PBE predicts that ordered Ga₀.₅Al₀.₅Sb (space group Ima2) has a formation energy per atom of -0.18 eV/atom.
r2SCAN gives ordered AlSb₀.₅As₀.₅ (space group Pmn2₁) (remark: without LO-TO splitting) a top zone-centre optical mode of 367 cm-1.
SevenNet-0 (machine-learned potential) predicts that Ba2TiNbS6 (space group P-3m1) (remark: without LO-TO splitting) has a top zone-centre optical mode of 353 cm-1.
BLYP gives TaSbO₅ (space group P1) (ordered, space group P1, 67% unlike pairs) (remark: doubtful: it includes the strain energy of another functional's geometry) a ΔE relative to the Pm configuration of -14.38 meV per atom.
rev-vdW-DF2 gives K (space group Im3̄m) a density of electronic states g(E) within roughly 0.2 eV on either side of the Fermi level of 0.730 states/eV per atom, an average Fermi velocity of 8.485 10⁵ m/s, a Hill-averaged shear modulus G_H of 1.23 GPa, an E_VRH of 3.36 GPa, an elastic tensor component C11 of 4.66 GPa and an elastic tensor component C12 of 4.00 GPa. In experiments on it, the shear modulus is 1.3 GPa (bcc), the Young's modulus is 3.6 GPa (bcc), the C11 is 3.7 GPa (bcc, single crystal, 298 K) and the C12 is 3.2 GPa (single crystal).
LDA predicts that the sodium ruthenium oxide Na₂RuO₃ (space group C2/m) (remark: doubtful) has a mean atomic volume of 10.7 A^3/atom. Experimentally, Na2RuO3 (C2/c) has a volume of 11.30 Å³/atom (diffraction).
LDA predicts that the cadmium zinc sulfide CdZn₂S₃ (space group P3m1) ((0001)-plane biaxial strain: -1.2%) has a mean atomic volume of 19.8 A^3/atom.
WC predicts that rocksalt SnTe has a mean atomic volume of 31.6 A^3/atom. Measurements on it find a volume of 31.45 Å³/atom (diffraction).
PBE+D3(BJ) gives GaSBr (space group Pmmn) a lowest q = 0 optical phonon frequency ν_opt (minus sign if imaginary) of 13.33 cm-1, a mean high-frequency relative permittivity of 6.374 and a mean long-wavelength refractive index of 2.525.
PBEsol predicts that the copper iron tin selenide Cu₂FeSnSe₄ (space group Fmm2) (-2.4% (100) biaxial strain, out-of-plane dimension fixed) has a magnetization M of 0.00 Bohr magnetons per atom.
r2SCAN predicts that the tantalum zirconium silicide TaZrSi₂ (space group R3̄m) ((0001)-plane biaxial strain: -2%) (remark: doubtful) has an average Fermi velocity of 5.124 10⁵ m/s.
PBE gives ordered Mg₀.₅Cd₀.₅ (space group P3m1) ((0001)-plane biaxial strain: +4.5%) a unit-cell parameter a of 3.370 angstrom, a cell parameter along the c axis of 14.32 angstrom, a D_calc of 4.837 g/cc, an average nearest-neighbour interatomic distance of 3.054 angstrom, a minimum distance from Mg to its nearest neighbors of 3.052 angstrom and a longest Mg bond length in the first coordination shell of 3.370 angstrom.
PBEsol predicts that the La-Pd-Zn-Sn compound La₂Pd₂ZnSn (space group Pc) ((100)-plane biaxial strain: -1.2%) has a longest La bond length in the first coordination shell of 3.977 angstrom and a lattice strain Δd/d_0 of the (100) planes of 2.055 %.
PW91 gives bcc Ta (remark: doubtful: it includes the strain energy of another functional's geometry) an energy difference ΔE with respect to the P42/mnm phase of -6.01 meV per atom.
PBE gives the calcium titanium lead oxide Ca₂TiPbO₆ (space group Amm2) a mean atomic volume of 14.5 A^3/atom.
rSCAN gives ordered AlP₀.₅As₀.₅ (space group Cm) a m_h* (harmonic average over directions) of 0.349 m_0.